Computed values

Ti6N2O [P-31m], (10-10) surface, 4.5 Å film; r2SCAN; average nearest-neighbor distance: 1.958 Å; height difference between the highest and lowest nuclei in the film: 2.882 Å; shortest nearest-neighbor distance: 1.900 Å
monoclinic Al2 Ga2 N1 P3 (010) surface [Cm], 9.1 Å film; TASK; EA: 3.83 eV
tetragonal Nb1 Rh1 [P4/mmm]; r2SCAN; V/N: 15.6 Å³/atom; vs expt.: volume 15.38 Å³/atom (diffraction)
monoclinic Ba1 O4 W1 [C2/c], substitutional antimony impurity at the tungsten site, 1 in 4; r2SCAN; unit-cell edge length a: 8.034 Å; b-axis length: 12.59 Å; cell parameter along the c axis: 5.681 Å; doped-site bond distance d_avg, averaged over the 4 nearest neighbours: 1.891 Å; ΔV_atom/V_atom: 0.476 %
cubic Mg1 N1 Zr3 [Pm-3m], neutral missing magnesium atom, 35-atom cell, from the pure elements; BEEF-vdW; E_f: 2.83 eV
Mg1 Sn1 Zr1, (001)-oriented film, about 8 Å thick (on the ordered crystal's own axes); LDA; density of states within about 0.2 eV of the Fermi energy: 0.851 states/eV per atom
1T-Ta2CS2 [P-3m1], 2D sheet, 1 layer; rVV10; work function Φ: 5.53 eV
tetragonal In1 Mn1 Sn1 [P4/mbm]; PBEsol+DMFT; largest long-lived d-shell local moment in the paramagnetic state: 2.434 μ_B; maximum equal-time d-shell moment: 2.913 μ_B
Hf3Zr6N [Cmc21]; HSE06 (remark: doubtful: it includes the strain energy of another functional's geometry); formation enthalpy: -0.41 eV atom⁻¹
MgMn2SnO6 [R3]; HSE06; calculated energy gap between occupied and unoccupied states: 1.252 eV; maximum site-projected spin moment: 4.231 μ_B
PtPd9Ag2 [P4/mmm], Cd substituting for Ag, 1 in 4; r2SCAN; density of states within about 0.4 eV of the Fermi energy: 1.222 states/eV per atom
WC-type ZrSe [P-6m2], neutral antisite selenium on the zirconium sublattice, 54-atom cell; r2SCAN+rVV10; density of states within about 0.4 eV of the Fermi energy: 0.247 states/eV per atom
Mn2Fe5 [P-1], (010) surface, 10.6 Å film; HSE12s; density of states within about 0.2 eV of the Fermi energy: 0.288 states/eV per atom; near-EF spin polarization: -8.62 %; maximum site-projected spin moment: 4.247 μ_B
orthorhombic H1 N1 Sr1 [Cmcm]; LDA; electron band mass: 0.29 m₀
tetragonal Ge1 Y1 (001) surface [I41/amd], 5.3 Å film; LDA (remark: doubtful: it includes the strain energy of another functional's geometry); surface energy γ: 1.13 J/m^2
NaAgTl2F6 [R3]; optB88-vdW; calculated largest gap near EF: 2.073 eV; calculated energy gap between occupied and unoccupied states: 2.073 eV
orthorhombic C2 N3 V1 Zr4 [Imm2], neutral antisite carbon on the nitrogen sublattice (site 3 of 3), 30-atom cell, from the pure elements; vdW-DF2 (remark: doubtful: it includes the strain energy of another functional's geometry); E_f: 1.57 eV
orthorhombic Hf1 Mo3 Si3 V2 [Amm2]; r2SCAN; formation enthalpy: -0.46 eV atom⁻¹
tetragonal Sc1 Si4 Ti1 Zr4 [P4/m], substitutional nickel impurity at the silicon site, 1 in 16; r2SCAN; density of states within about 0.4 eV of the Fermi energy: 0.823 states/eV per atom
orthorhombic Sc1 Ti3 [Cmcm]; TM; calculated energy band gap: 0.00 eV
tetragonal Al2 In3 Sb5 [I-4m2], neutral missing antimony atom (next to 2 Al and 2 In), 30-atom cell; r2SCAN (remark: doubtful: the moment doesn't fit the electron count, so bands are partly filled on this k-mesh); total spin magnetic moment of the cell: 0.687 μ_B; maximum site-projected spin moment: 0.084 μ_B
tetragonal Cu1 Li4 [I4/m]; HSEsol+SOC; calculated energy band gap: 0.00 eV
orthorhombic Ag2 S1 Te1 (100) surface [Cmc21], 11.1 Å film; LDA (remark: doubtful: it includes the strain energy of another functional's geometry); surface energy γ: 0.50 J/m^2
hexagonal As1 C2 Cr4 Ge1 (11-20) surface [P-6m2], 7.3 Å film; HSE06; total magnetic moment per atom: 1.20 μB per atom
hexagonal Al3 Cu1 Y2 (10-10) surface [P63/mmc], 14.3 Å film; r2SCAN+D3(BJ)-ATM; surface energy γ: 1.49 J/m^2
hexagonal Al1 Lu1 Pd1 (10-10) surface [P-62m], 6.2 Å film; HSE06; calculated energy band gap: 0.00 eV
TiRuNiAl [F-43m], neutral Ti-on-Ni antisite, 32-atom cell, from the pure elements; PBEsol; E_f: 0.69 eV
orthorhombic Cd1 Hg2 Se1 Te2 (100) surface [Imm2], 11.3 Å film; HSE06; calculated energy band gap: 1.17 eV
tetragonal Ca1 Mn1 P2 Rh1 [I-4m2]; HSE06; density of states within about 0.2 eV of the Fermi energy: 0.273 states/eV per atom
orthorhombic Al1 Y6 Zn5 [Cmmm]; r2SCAN+SOC; density of states within about 0.4 eV of the Fermi energy: 0.728 states/eV per atom
tetragonal Br1 Cl1 O8 Sb4 Y2 [I4/mmm]; LDA; electron band mass: 0.22 m₀
cubic Co1 Fe2 Ge1 [F-43m], substitutional ruthenium impurity at the germanium site, 1 in 8; r2SCAN; ΔE_sub: 0.69 eV